Simulation summary

Task: estimate the DFT-PBEsol result for ordered Si<sub>1.5</sub>Ge<sub>0.5</sub>C<sub>3</sub> (No. 8).
Answer: volume per atom 10 Å3/atom

Q: What does hybrid DFT (HSE06) give for AlIn<sub>2</sub>BNP<sub>3</sub> (No. 8)?
A: The volume per atom is 18 Å3/atom.

Q: What does r2SCAN+rVV10 give for SrGeO2 (Pmmn)?
A: The volume per atom is 19 Å3/atom.

Task: estimate the SevenNet-l3i5+D3(BJ) (machine-learned potential) result for CaClI (No. 12) (-1.5% [001] uniaxial strain).
Answer: E(ε) − E(0) 0.657 meV/atom and uniaxial normal stress (compression negative) -0.418 GPa

Measurements on unstrained GeO2 (P42/mnm) find an electronic permittivity of 4.1 (in the basal plane). Measurements on unstrained GeO2 (hexagonal, P3121) find a size of the birefringence of 0.04. Measurements on unstrained GeO2 (quartz, P3121) find a refractive index of 1.735.
Task: estimate the SG4 result for alpha-quartz germanium(IV) oxide (No. 152) (+3% equibiaxial strain in (0001)).
Answer: minimum optical phonon frequency ω<sub>min</sub> at the Γ point (imaginary modes negative) 102.9 cm⁻¹, ε<sub>∞</sub> (isotropic average) 3.030, orientationally averaged refractive index in the long-wavelength limit 1.741 and Δn (n<sub>e</sub> − n<sub>o</sub>) 0.013

Task: estimate the vdW-DF-cx result for Mg<sub>4</sub>AsPN<sub>6</sub> (No. 8) (remark: doubtful: it includes the strain energy of another functional's geometry).
Answer: formation energy per atom -0.9 eV atom⁻¹

Task: estimate the DFT (r2SCAN) result for Ca5As5P3 (Cm).
Answer: density 3.527 g/cm³, average nearest-neighbor distance 2.527 angstrom, cell length a 7.080 angstrom, lattice constant b 12.23 angstrom, lattice parameter c 7.650 angstrom and lattice angle β of the conventional cell 108.3 degrees

Q: What does DFT (r2SCAN) give for In4BAs4Sb (R3m)?
A: The electronic DOS in a window of about ±0.2 eV centered on the Fermi energy is 0.072 states/eV per atom.

Task: estimate the DFT-PBEsol result for Rh<sub>2</sub>As<sub>2</sub>SeS (No. 4).
Answer: ε<sub>∞</sub> (isotropic average) 20.00 and orientationally averaged refractive index in the long-wavelength limit 4.472

Task: estimate the r2SCAN+D3(BJ)-ATM result for ZnGa2O4 (Cmcm) (on the lattice of ZnAl2O4).
Answer: calculated direct gap E<sub>g</sub>,dir 3.595 eV

Q: What does PET-OMat-S (machine-learned potential) give for Hf<sub>2</sub>Co (No. 140)?
A: The bulk modulus K is 133 GPa.

Q: What does SevenNet-l3i5 (machine-learned potential) give for ZrIrCuAl (No. 216) (remark: without LO-TO splitting)?
A: The maximum zone-center phonon frequency (no LO-TO splitting) is 244 cm⁻¹.